compound; space group; case; measured; functional; calculated band gap [eV]
Ir2PbGa2; P63/mmc; -; -; r²SCAN+rVV10; 0.0
beta-CoB4O7; -; magnetic ordering: ferromagnetic; -; hybrid DFT (HSE06); 5.0
BaAgN; C2/c; -1.2% uniaxial strain along [010]; -; DFT (r2SCAN); 0.6
lanthanum yttrium oxide (LaYO3); Pm-3m; -; -; DFT (r2SCAN); 2.5
HfMn2Ni9; P4/mmm; +1.5% uniaxial strain along [100], other dimensions held; -; hybrid DFT (HSE06); 0.0
Sb; R-3m; -; Sb (amorphous): band gap = 0.1 eV; HSE06+D3(BJ); 0.0
Xe; P6_3/mmc; under an applied pressure of 2 GPa; Xe (Fm-3m) at ambient pressure: band gap = 9.33 eV (limit of the j=3/2 exciton series); HSE06+D3; 7.5
indium gallium zinc oxide (InGaZnO4); R3m; +1.5% biaxial (10-10) strain at constant perpendicular cell length; unstrained InGaZnO4 (R-3m): band gap = 3.27 eV (powder, optical gap); hybrid DFT (HSE06); 2.8
sodium iridium fluoride (Na2IrF6); P-31m; under an applied pressure of 5 GPa; -; hybrid DFT (HSE06); 2.0
Os2Sb2TeS; P-1; uniaxially strained by -3.6% along [010], zero transverse strain; -; hybrid DFT (HSE06); 1.3
copper germanide (CuGe4); P3_121; -; -; hybrid DFT (HSE06); 0.0
Ag3Pd3InSb; Imm2; -2.4% biaxial strain in the (010) plane; -; hybrid DFT (HSE06); 0.0
V2GaC; P63/mmc; -1% biaxial strain in the (0001) plane; -; HSE12; 0.0
manganese gallium germanide (MnGaGe); P4/nmm; under biaxial strain of -2% in the (001) plane; -; SOGGA; 0.0
V4PbC2As; P-6m2; constrained to the V4GaC2As lattice; -; hybrid DFT (HSE06); 0.0
Ni-Cu-Sn compound Ni2CuSn; P4/mmm; -; -; revTPSS; 0.0
Pd8AuGe2; C2/m; -; -; hybrid DFT (HSE06); 0.0
PtNb2S4Se2; C2/m; -; -; GFN1-xTB (tight binding); 0.0
Ti3Pd5; P4/mmm; -1.2% uniaxial strain along [100]; -; hybrid DFT (HSE06); 0.0
Ir-Co compound IrCo4; C2/m; uniaxial [100] strain of -2.4%; -; PBEsol+DMFT; 0.0
HfTi3Si2C6; P3m1; uniaxially strained by +2.4% along [11-20], zero transverse strain; -; WC; 0.8
Mg2SiS4; P-3m1; uniaxial [11-20] strain of +2%; -; hybrid DFT (HSE06); 3.3
TiNi3SiGe; P-6m2; under an applied pressure of 4 GPa; -; DFT (LDA); 0.0
Zn2PbTe4; I-42m; -; -; hybrid DFT (HSE06); 0.0
AuCuIn2O2Se2; P-4m2; -; -; sX-LDA; 0.0
C7BrF4N; Pna2_1; -; -; revM11; 9.5
C3H12AlN; R3m; -; -; DFT (LDA); 5.1
gold indium antimonide (Au2In2Sb); P-3m1; -; -; r²SCAN+D3(BJ); 0.0
vanadium molybdenum selenide (V2MoSe6); P-1; C2/m ordering; -; HSE06+D3(BJ); 0.0
lanthanum bismuth scandium oxide (LaBi4ScO9); Cm; constrained to the LaY4ScO9 lattice; -; DFT-PBEsol; 1.6
CoNi2In3; P-3m1; -; -; hybrid DFT (HSE06); 0.0
calcium magnesium tin phosphide (CaMgSn2P4); I-4; -; -; DD-RSH-CAM; 1.9